First-principles data

We ran PBEsol on NiPd2Zn in P4/mmm (remark: doubtful) and found that its net magnetization is 0.08 μB/atom.

We ran HSEsol on Ce2S2Te in P-3m1 and found that its net magnetization is 0.40 μB/atom.

We ran PBE on LiMn2Te4 in Fd-3m (spins alternating (001) planes) and found that its net magnetization is 0.00 μB/atom.

When VBiS4 in P2/m is calculated with LDA, the net magnetization is 0.00 μB/atom.

We ran WC on Ba2RuTaO6 in Fm-3m and found that its net magnetization is 0.10 μB/atom.

We ran LAK on EuGa4 in I4/mmm (+4.5% biaxial strain in the (001) plane) and found that its net magnetization is 1.39 μB/atom. In experiments on unstrained EuGa4 (BaAl4-type tetragonal, I4/mmm), the saturation moment per atom is 1.4 μB (single crystal, in a saturating field, 2 K, isothermal magnetisation).

When CoSc2Ge2 in C2/m is calculated with PBE, the net magnetization is 0.00 μB/atom.

When Ni2Ge in P63/mmc (fixed Pt2Ge cell) is calculated with PBEsol, the net magnetization is 0.00 μB/atom.

When lithium niobate-type FeTiO3 (fixed ScFeO3 cell) is calculated with HSE06, the net magnetization is 0.80 μB/atom.

We ran r2SCAN on cubic perovskite RuSrO3 (remark: doubtful) and found that its net magnetization is 0.42 μB/atom. Measurements on RuSrO3 (orthorhombic distorted perovskite (GdFeO3 type), Pnma) find a saturation moment per atom of 0.28 μB (high-field magnetization).

We ran WC on L10 NiPt in P4/mmm and found that its net magnetization is 0.43 μB/atom. In experiments on NiPt (disordered, Fm-3m), the saturation moment per atom is 0.25 μB (disordered, vibrating sample magnetometer).

We ran LDA on TiCo6SiGe5 in P6mm (under uniaxial strain of +1.5% in the [0001] direction) and found that its net magnetization is 0.00 μB/atom.

We ran r2SCAN on westerveldite (FeAs) (P = 10 GPa) and found that its net magnetization is 0.00 μB/atom.

We ran PBE on MnO in P42/mmc (remark: not the ground state) and found that its net magnetization is 1.71 μB/atom.

When RuCo3GeSi3 in R3 is calculated with PBE, the net magnetization is 0.12 μB/atom.

We ran PBEsol on Co2Ir in P-3m1 (+2.4% strain along [0001], no Poisson relaxation) (remark: not the ground state) and found that its net magnetization is 1.16 μB/atom.

When V2Li5O6 in Cc is calculated with PBE+U, the net magnetization is 0.00 μB/atom.

We ran LAK on Nb2FeLiO6 in Pmm2 (P = 8 GPa) and found that its net magnetization is 0.30 μB/atom.

When HfCrNO in R3m is calculated with PBE, the net magnetization is 0.25 μB/atom.

We ran PBE on HfV4Bi9 in P4/n and found that its net magnetization is 0.00 μB/atom.

When cubic perovskite MnRbF3 (under biaxial strain of +2% in the (001) plane, other dimensions fixed) is calculated with PBEsol, the net magnetization is 0.00 μB/atom.

When CoBe in Pm-3m is calculated with HSE06 (remark: doubtful), the net magnetization is 0.18 μB/atom.

We ran rVV10 on τ-boride Co21Ti2B6 and found that its net magnetization is 0.65 μB/atom.

We ran PBEsol on FeCo3B4 in Cm and found that its net magnetization is 0.08 μB/atom.

When BiMn2AgO4 in P4/nmm is calculated with r2SCAN, the net magnetization is 0.00 μB/atom.

We ran LDA on In2Co9Au in Cmmm (P = 6 GPa) and found that its net magnetization is 1.07 μB/atom.

We ran PBE on InTi in P-6m2 and found that its net magnetization is 0.26 μB/atom.

When MnP2F12 in I-42d is calculated with PBE+U, the net magnetization is 0.33 μB/atom.

We ran PBE+U on V2MnLi2O7 in Cmcm and found that its net magnetization is 0.00 μB/atom.

We ran PBE+U on Rb2MgFeF6 in R-3m and found that its net magnetization is 0.40 μB/atom.

We ran PBEsol on CoMnY2O6 in P-6m2 ((11-20) plane strained biaxially by +1%) (remark: not the ground state) and found that its net magnetization is 0.56 μB/atom.

When RhFeSi in Pnma is calculated with PBE, the net magnetization is 0.79 μB/atom.